Computed values

Within PBEsol, HgCaOS (P63mc, hexagonal) (-1.6% equibiaxial strain in (0001)) is found to have a lowest optical phonon at the zone centre (negative if imaginary) of 17.26 cm⁻¹. Within PBE, InBSeF4 (F-43m, cubic) is found to have a volume of 14.5 Å³/atom. Within EAM (force field), Ni2Cu3Al5 (P4/mmm) (+3% shear strain between [001] and [100]) is found to have a shear stress of 1.599 GPa. Within rev-vdW-DF2, BN (P-6m2) (started as P-6m2) is found to have a volume of 8.8 Å³/atom. Experimentally, BN (F-43m) has a volume of 5.91 Å³/atom (diffraction). aluminum oxide (Al3O4) (Imma, orthorhombic) was studied in r2SCAN+rVV10, where its calculated band gap equals 0.00 eV. Within PBEsol, ordered In0.5Ga1.5O3 (R3, rhombohedral) (-2.4% (0001) biaxial strain, out-of-plane dimension fixed) is found to have a mean distance to the nearest neighbour of 1.924 Å, a shortest distance from O to its first shell of neighbours of 1.898 Å and a longest distance from O to its first shell of neighbours of 2.241 Å. ordered W0.75Mo0.25Se2 (Pmm2, orthorhombic) (+1.5% equibiaxial strain in (010)) was studied in PBE, where its hole mass (harmonic mean over directions) equals 0.765 m_e. Within PBEsol, Ag2InSn intermetallic (P3m1, trigonal) (-2% equibiaxial strain in (0001)) is found to have a calculated band gap of 0.00 eV.